According to DFT (r2SCAN), orthorhombic CoSi (cobalt monosilicide) in Pnma, no. 62 (-1.2% biaxial strain in the (001) plane) (remark: without LO-TO splitting) has a highest phonon wavenumber at q = 0 (without LO–TO splitting) of 487 cm⁻¹. In experiments on unstrained CoSi (B20 cubic, P213), the highest zone-centre phonon is 423.4 cm⁻¹ (single crystal, 40 K, inelastic neutron scattering).
At the r²SCAN+rVV10 level, SnPb2O4 in P1 shows a lowest zone-center optical phonon frequency (negative if imaginary) of 52.03 cm⁻¹.
At the HISS level, monoclinic Ba2Cu2HfS5 in C2/m, no. 12 shows a cell volume per atom of 22.4 Å³/atom.
According to DFT (r2SCAN), cubic BeZn3Se4 in P-43m, no. 215 has a cell volume per atom of 21.3 Å³/atom.
At the DFT (PBEsol) level, cubic Hf2RuCu in Fm-3m, no. 225 (-0.8% uniaxial strain along [110]) shows a calculated band gap of 0.00 eV.
According to PET-OMat-S (machine-learned potential), rhombohedral Bi2O3 (bismuth oxide) in R-3c, no. 167 has a cell volume per atom of 16.8 Å³/atom. Experiment gives Bi2O3 (P-421c) a volume of 16.91 Å³/atom (diffraction).
According to rVV10, monoclinic ordered Sn0.75Ge0.25Se in Pm, no. 6 has a calculated band gap of 0.57 eV.
According to DFT (PBEsol), rhombohedral Y2CrN in R-3m, no. 166 (+1.5% biaxial strain in the (0001) plane) has a calculated band gap of 0.00 eV.